DFT results

Task: estimate the SCAN+rVV10 result for the lithium germanide LiGe2 (space group R-3m, no. 166) (+3% uniaxial strain along [0001]).
Answer: electronic density of states near the Fermi level (within about 0.2 eV) 0.351 states/eV per atom and average electron speed at the Fermi level 6.886 10⁵ m/s

Q: What does LAK give for intermetallic HfPd4Al3 (space group R-3m, no. 166)?
A: The electronic density of states near the Fermi level (within about 0.2 eV) is 0.450 states/eV per atom.

Q: What does rev-vdW-DF2 give for HfRe2S3Se2Te (space group Cm) (-0.8% biaxial strain in the (001) plane) (remark: doubtful)?
A: The electron band mass is 1.39 m_0.

Q: What does PBEsol give for Ca2MnBiO6 (space group C2/m) (-0.8% uniaxial strain along [010])?
A: The net magnetic moment μ is 0.3 μB per atom.

Task: estimate the LDA result for intermetallic Hf4FeCu3 (space group P4/mmm, no. 123).
Answer: electronic density of states near the Fermi level (within about 0.2 eV) 1.106 states/eV per atom, spin polarization near the Fermi level 4.95 % and maximum local spin moment 0.585 Bohr magnetons

Task: estimate the PET-OMat-S (machine-learned potential) result for intermetallic Gd3FeIn (space group Pm-3m, no. 221).
Answer: formation energy from the elements -0.1 eV/atom

Task: estimate the PBEsol result for intermetallic Y5NbZn6 (space group Immm, no. 71).
Answer: formation energy from the elements -0.2 eV/atom

Q: What does PBEsol+DMFT give for MnCo3 (space group P-6m2)?
A: The calculated VBM–CBM gap is 0.0 eV.

Task: estimate the PBEsol result for Sc2Au4Cd3 (space group P-3m1) (remark: without LO-TO splitting).
Answer: highest phonon wavenumber at q = 0 (without LO–TO splitting) 202 cm-1

Q: What does PBEsol+U give for the silver aluminum sulfide AgAlS2 (space group R-3m, no. 166)?
A: The calculated VBM–CBM gap is 1.6 eV.
Measurements on AgAlS2 (I-42d) find a band gap of 3.19 eV (the energy of the direct band-edge exciton, at 300 K, by thermoreflectance spectroscopy, on a single crystal).

Task: estimate the HSE06 result for intermetallic Ni2CuAl6 (space group Immm, no. 71).
Answer: atomic volume 15 A^3/atom

Q: What does HSE06 give for the molybdenum platinum sulfide MoPt2S6 (space group C2/m, no. 12)?
A: The calculated VBM–CBM gap is 0.0 eV.

Q: What does r2SCAN+rVV10 give for PbB2O3F2 (space group P31m, no. 157)?
A: The harmonic mean of the directional hole effective masses is 1.715 m_0.

Task: estimate the rev-vdW-DF2 result for C2I4O2Pt2 (space group C2/c, no. 15) (-0.8% biaxial strain in the (010) plane).
Answer: calculated VBM–CBM gap 1.5 eV

Task: estimate the HSE06 result for CsTiSe2 (space group C2/c).
Answer: minimum first-shell distance around Cs 3.842 Å and longest Cs–X distance (X = first-shell neighbor) 3.982 Å

Task: estimate the PBEsol+D3 result for the rubidium lithium gold hydride Rb2LiAuH6 (space group I4/mmm, no. 139).
Answer: electron band mass 0.88 m_0

Q: What does SOGGA give for Hf3Si4C7 (space group R3m, no. 160)?
A: The calculated VBM–CBM gap is 0.8 eV.

Task: estimate the HLE17 result for the barium gold phosphide BaAuP (space group P-6m2, no. 187) (+1% uniaxial strain along [0001]).
Answer: electronic density of states near the Fermi level (within about 0.2 eV) 0.032 states/eV per atom

Task: estimate the PBEsol result for intermetallic TaAgCu (space group P4/nmm, no. 129) (-1% uniaxial strain along [100]).
Answer: electronic density of states near the Fermi level (within about 0.2 eV) 0.407 states/eV per atom, E_strain 0.904 meV/atom and uniaxial stress (tension positive) -2.003 GPa

Q: What does PET-OMat-S (machine-learned potential) give for CuAgC4N6 (space group Amm2, no. 38) (+1% biaxial strain in the (001) plane) (remark: doubtful: it relaxed to a cell whose proportions differ from the given one's by over 8%)?
A: The atomic volume is 18 A^3/atom.

Q: What does WC give for intermetallic YNiLi (space group Pmma, no. 51) (remark: doubtful: it includes the strain energy of another functional's geometry)?
A: The formation energy from the elements is -0.2 eV/atom.

Q: What does WC give for intermetallic K2Au (space group P6/mmm, no. 191)?
A: The electronic density of states near the Fermi level (within about 0.2 eV) is 0.360 states/eV per atom and the average electron speed at the Fermi level is 6.654 10⁵ m/s.

Q: What does PBEsol give for CdPb4S3Se2 (space group I4/mmm, no. 139)?
A: The electron band mass is 0.27 m_0.

Q: What does DD-r2SCANH give for MgCdS2 (space group P-4m2)?
A: The calculated smallest valence-to-conduction band gap at the same k-point is 3.658 eV.